First-principles data

At the DFT (LDA) level, CsBaInTe3 [C2/m] shows a formation energy of -1.04 eV/atom.

At the r²SCAN+rVV10 level, Rb6Sr3P4S16 [I-4] (no spin) shows a formation energy of -1.27 eV/atom.

At the DFT-PBE level, C49-TiSi<sub>2</sub> shows a formation energy of -0.56 eV/atom. Experimentally, TiSi2 (Fddd) has a formation enthalpy of -171 kJ/mol (solute-solvent drop calorimetry).

At the DFT-r2SCAN level, RbPaO<sub>3</sub> [#221] shows a formation energy of -3.37 eV/atom.

According to DFT-PBEsol, BaRh<sub>2</sub>B<sub>2</sub> [#70] has a formation energy of -0.47 eV/atom.

At the DFT-r2SCAN level, Ga3AlO6 [R3] shows a formation energy of -2.37 eV/atom.

At the vdW-DF-cx level, Li<sub>2</sub>PdCl<sub>6</sub> [#12] shows a formation energy of -1.21 eV/atom.

At the optB86b-vdW level, Ac<sub>2</sub>BiI<sub>2</sub> [#166] shows a formation energy of -1.29 eV/atom.